Computed values

## CH2NH2* → CH2NH* + H* step on ruthenium/silicon-terminated CsCl-type RuSi(110)
RPBE//rev-vdW-DF2 results
remark: not checked against measurements
energy of reaction with all species adsorbed separately: 0.46 eV

## gaseous Rh(O2CH)2, name: bis(formato)rhodium
ωB97M-V without VV10//ωB97X-D3(BJ) results
permanent electric dipole moment: 0.01 D

## free-standing (111) slab of polar orthorhombic (Pca21) HfO2 with 8 cation layers, polar axis c, bare
LDA on r²SCAN+rVV10 geometries results
remark: not checked against measurements
relative energy of the parent bulk polymorph, referenced to bulk monoclinic P21/c: 48.6 meV per cation
vacuum-level shift on going from the negatively to the positively polarised face: -3.32 eV

## cleavage by aqueous H3PO4 of the Nb–N bond in a NbO(OH)2-NHNbO(OH)2 cluster modeling the oxidized surface of niobium nitride, 3 further explicit waters, etchant at 1 mol/L, a path on which the metal first binds the new group
PBE0-D3(BJ)/SMD//B3LYP-D4 results
remark: this method missed its lab check; includes the metal's uptake of water; the metal may hold too few waters; forms with a further bridge, which can be much lower, were left out
ΔG(separated reactants → Int3, 25 °C) with the bond unbroken and a new metal-bound group other than H₂O: -67.9 kJ/mol
fourth transition-state free energy with respect to infinitely separated reactants (niobium–nitrogen bond cleavage, 25 °C): -55.7 kJ/mol
relative Gibbs energy of the post-reaction complex (25 °C, separated reactants as zero): -126.8 kJ/mol

## Si(CH3)2F–OSiH3 + HF2⁻(aq) (Si–O cleavage, low-k SiCOH cluster model), 3 further explicit waters, etchant at 1 mol/L, associative path
ωB97M-V/SMD//B3LYP-D4 results
remark: this method missed its lab check
gas-phase ΔE_el part of the activation Gibbs energy at 25 °C: -44.4 kJ/mol
continuum solvation term of the activation Gibbs energy ΔG‡ at 25 °C: 45.2 kJ/mol
contribution of the zero-point energy change to the free energy of activation at 25 °C: 5.4 kJ/mol
thermal enthalpy contribution to the Gibbs free energy of activation at 25 °C: 0.1 kJ/mol
ΔG‡ − ΔH‡ at 25 °C (entropic term, −TΔS‡): 52.9 kJ/mol

## reaction Ru(C6H6)(chd)* → Ru(C6H6)* + chd* on Ru(0001) precovered with 7.5 O per nm², 1.59 nm² cell, chd: 1,3-cyclohexadiene
optB88-vdW//rev-vdW-DF2 results
remark: the same calculation in rev-vdW-DF2 missed its lab check on clean surfaces' barriers; the clean surface's value is doubtful; it binds differently on the clean surface
E_TS(covered) − E_TS(clean), both relative to the gas phase: 2.16 eV

## SiH2Br2_ads on tungsten (110)
detailed balance with unit sticking on rev-vdW-DF2 results
remark: this method missed its lab check on binding energies; some starts fell apart, so it may be short-lived
log10 of the desorption rate constant in s⁻¹ at 200 °C: -13.4
log10 of the desorption rate constant in s⁻¹ at 300 °C: -8.1
log10 of the desorption rate constant in s⁻¹ at 400 °C: -4.5

## SiO2 on the {0001} faces of 4H-SiC (structural model 3), O atom (bonded to 2 Si at 1.59 to 1.60 Å with an angle of 162°; 3.4 Å from the defect's centre; 1.9 Å into the amorphous SiO2 from the interface at the C face (000-1) of 4H-SiC) at a C dangling bond (backed by three Si) with added F (charge 0; at the interface at the C face (000-1) of 4H-SiC) in a stack
r²SCAN ΔSCF on HSE06 geometries results
remark: atoms' shifts narrowly missed their lab check; one small model of the interface
oxygen 1s binding energy minus its average over the interior of the amorphous SiO2 lacking the defect: -0.32 eV

## an adlayer of atomic O on Al/Co-terminated CoAl(110), 0.91 nm² cell
optB88-vdW//rev-vdW-DF2 results
remark: not checked against measurements; the surface itself rearranges; the program warned about an electronic state
ΔE_f per adsorbate at 13.2 nm^-2 vs. O2(g), mean: -3.42 eV

## one Cl atom on free-standing graphene with a six-atom hole (one ring) whose 6 rim atoms each carry one H, at the transition state for passing through
r²SCAN+rVV10 results
remark: the spin state depends on the k-mesh
total magnetic moment: 0.00 μ_B

## single adatom of Fe on a one-layer-thick MoS2 sheet
r²SCAN+rVV10 results
d_TS(ad–S), shortest, lowest-barrier hop: 2.09 Å
transition-state height above the clean surface's topmost atom, for the lowest-barrier hop: 1.17 Å
Bader charge at the saddle point of the lowest-barrier hop: 0.72 e
magnitude of the adatom's Hirshfeld spin moment at the transition state of the lowest-barrier hop: 2.52 μ_B

## H interstitial in 10:1:1 (In:Ga:Zn) amorphous In-Ga-Zn oxide, 177-atom sample no. 3
HISS results
remark: a learned potential made the glass; not checked against measurements
conduction band minimum minus the (+1/-1) transition level from the lowest formation energy over sites in each charge state (only the hydride included for -1): -0.90 eV
thermodynamic (+1/-1) level measured downwards from the conduction band minimum, with the site optimized separately for each charge state: -0.90 eV

## Mo2N [I4_1/amd], free-standing 0.55 nm diameter [110] nanowire, 12 atoms per repeat, as Mo8N4, 300 K, current along the wire
PBEsol + non-self-consistent spin-orbit coupling on rescaled r²SCAN geometries results
remark: not checked against measurements; partly reconstructed from the ideal cut; functionals differ widely on its moments; its moments gain little, and may vanish with more k-points; gapped, so only thermal carriers conduct and the value is very unsure
ballistic conductance: 0.422 G₀
ballistic conductance per unit cross-sectional area: 0.139 ×10¹⁵ S/m²
Sharvin conductance per unit area relative to the bulk value: 0.151
bulk-normalized conductivity (CRTA, same τ as bulk): 0.0376

## the gas-phase dissociation SnCl2(OMe) → SnCl2 + OCH3
B2GP-PLYP-D3(BJ)//ωB97X-D3(BJ) results
remark: not checked against measurements
bond dissociation energy at 0 K: 1.28 eV

## wurtzite ZnO, defect pair of the hydrogen interstitial and the hydrogen interstitial (H_i–H_i), charge 0, C3v symmetry, local vibrational mode: the 2nd highest of 3, mainly a rattling of the whole H2 molecule, 2-fold degenerate
DFT-r2SCAN results
change in harmonic vibrational wavenumber upon substituting deuterium for both hydrogen atoms in the defect: -252.4 cm^-1
harmonic H/D frequency ratio with both H atoms of the defect replaced by D: 1.366

## interstitial H2O (molecular or as 2 OH) in amorphous InGaZnO4 quenched at 3 K/ps, Fermi level at the conduction band minimum, against water vapour
DFT-r2SCAN results
remark: a learned potential made the glass; not checked against measurements, and a related check on crystals missed; without dispersion
standard deviation over sites beside voids of the formation energy (charge 0, as two hydroxyls): 0.28 eV
standard deviation over sites beside voids of the formation energy (charge 0, as a whole molecule): 0.21 eV

## Cu [Fm-3m], cleavage through a sheet of Cr on Cu sites in the (111) plane, 4.52 Cr per nm² or 1 per 4 primitive cells of the plane, neutral cell, cut between atomic planes 2.06 Å apart
PBEsol on rescaled r²SCAN geometries results
remark: not checked against measurements
relaxed work of separation W_sep (both surfaces combined): 3.35 J m-2

## [FeF4(H2O)2]- (solvent: water), octahedral, sextet
ωB97M-V/SMD//B3LYP-D4 with no outer waters results
E(HOMO): -10.831 eV
E_LUMO (possibly a diffuse state): -0.142 eV
implicit solvation energy: -369.4 kJ/mol
dipole moment (origin at the center of mass): 13.60 D

## O-deficient monoclinic ZrO2 (P21/c) with 3.12% of O sites vacant and uncompensated, clamped to the polar phase's (001) plane at -2% biaxial strain, in its own lowest orientation, Zr32O62 cell
DFT-r2SCAN results
remark: not checked against measurements
calculated band-gap energy (counting any defect levels): 0.93 eV

## restructured, hydroxylated h-La2O3(0001) surface bearing OH, after OH-to-Br exchange at 5.0 sites per nm², reaction OH(surface) + 1/2 Br2(g) → Br(surface) + 1/2 O2(g) + 1/2 H2(g), 1.20 nm² cell
rev-vdW-DF2//r²SCAN+rVV10 results
remark: not checked against measurements; a rebuilt layer, which a real surface needn't reach
integral reaction energy at this coverage, averaged from zero coverage: 1.16 eV

## α-quartz SiO2, defect pair of an aluminum-for-silicon substitution and a carbon-for-silicon substitution (Al_Si–C_Si), charge -1, atom: Al with 4 O at 1.73 to 1.77 Å, part of the defect
DFT-r2SCAN results
Al Bader charge q (ground state): 2.50 e

## gaseous Te(tBu)2⁻, doublet, in loosely held pieces, anion of: bis(tert-butyl)tellurium
ωB97X-D3(BJ) results
Hirshfeld charge on Te: -0.55 e
Te Hirshfeld spin population: 0.00

## near-interfacial V_O in an amorphous Al2O3/InGa3Zn2O8 bilayer, both layers amorphous, 1.9 Å into the amorphous Al2O3 from interface 2, at a site bonded to 2 Al
DFT-HSE06 results
remark: one site in one model; one charge is only metastable; not converged with the cell's size; a lower structure may be missing; this method missed its lab check; includes rebonding
vertical transition level relative to the a-InGa3Zn2O8 valence band maximum, q = +1 → +2: 1.96 eV
reorganization energy in the final charge state, q = +1 → +2: 2.63 eV
ΔQ = (Σ m_i ΔR_i²)^½ between charge states +2 and +1: 18.6 amu^½ Å

## D019 Ir3Mo
DFT-PBEsol results
lattice parameter along the a axis: 5.4799 Å
cell parameter along the c axis: 4.3706 Å
lab value: a = 5.487, c = 4.385 Å (polycrystal, X-ray powder diffraction)

## reaction Ir(EtCp)(cod)* → Ir(cod)* + (EtCp)* on Ir(111) precovered with 0.6 (EtCp) per nm², 1.61 nm² cell, cod: 1,5-cyclooctadiene
harmonic transition-state theory on RPBE//rev-vdW-DF2 results
remark: a lower path, on which other bonds change too, may exist; the saddle is mainly another motion than the bond's breaking; may be too fast, as any rise to the separated fragments isn't counted; the reactant is unbound in this method, so this means little
log10 of the forward rate constant in s⁻¹ at 200 °C: -0.9
log10 of the forward rate constant in s⁻¹ at 300 °C: 1.5
log10 of the forward rate constant in s⁻¹ at 400 °C: 3.3

## beta-Ga2O3 [C2/m], calcium-for-gallium substitution (Ca_Ga), in its lowest form at each charge
HSEsol results
remark: the supercell may bias an open shell's anisotropy; not checked against measurements
rate of change of formation energy with (001) in-plane biaxial tensile strain at charge 0: -198 meV/%
slope of defect formation energy vs. axial tensile strain, uniaxial stress in the [100] direction, q = 0: -35 meV/%

## formation of CH* and C* from CHC* on the Si-terminated (021) facet of TiSi2 in the C49 structure (axis convention a < c < b)
optB88-vdW//rev-vdW-DF2 results
remark: the same calculation in rev-vdW-DF2 missed its lab check
activation barrier relative to the adsorbed reactant: 0.80 eV

## acetylacetone dissociation (Hacac* → acac* + H*) on Rh(111), Hacac: acetylacetone (enol), acac: acetylacetonate
harmonic transition-state theory on rev-vdW-DF2 results
remark: this method missed its lab check on barriers
log10 of the forward rate constant in s⁻¹ at 200 °C: 6.5
log10 of the forward rate constant in s⁻¹ at 300 °C: 7.7
log10 of the forward rate constant in s⁻¹ at 400 °C: 8.5
log10 of the site-normalized backward rate constant in s⁻¹ at unit coverages, 300 °C: 5.3
log₁₀ of the surface reaction probability per collision from the gas phase at 300 °C: 0.0

## OH-terminated α-Al2O3(0001) with a bridging-OH coverage of 15.3 per nm², reaction O-H* + Hf(OtBu)4 → O-Hf(OtBu)3* + tBuOH (first ligand exchange), 1.37 nm² cell
RPBE//r²SCAN+rVV10 results
remark: not checked against measurements
reactant adsorption energy (negative if bound): 2.00 eV
reaction energy after desorption of the gaseous product, relative to the separated reactants: 0.89 eV
energy change from the separated reactants to the separated products, at the energetically preferred site found: 0.52 eV
reaction energy excluding product desorption (separated reactants to adsorbed products): 1.97 eV
desorption energy of the gaseous product: -1.08 eV

## gaseous NbO, name: niobium monoxide
B2GP-PLYP-D3(BJ)//ωB97X-D3(BJ) results
remark: not checked against measurements
vertical ionization potential: 7.10 eV

## reaction HCl* → Cl* + H* on Al-terminated θ-CuAl2(001) precovered with 5.5 Cl per nm², 1.46 nm² cell
optB88-vdW//rev-vdW-DF2 results
remark: the same calculation in rev-vdW-DF2 missed its lab check on clean surfaces' barriers; the clean surface's value is doubtful
E_TS(covered) − E_TS(clean), both relative to the gas phase: 0.14 eV

## Mo [Im-3m], jump of one solute Hf atom into a neighboring Mo vacancy, 2.73 Å jump with fractional vector 0.5, 0.5, 0.5
DFT-r2SCAN results
remark: not checked against measurements
activation barrier for the jump: 1.06 eV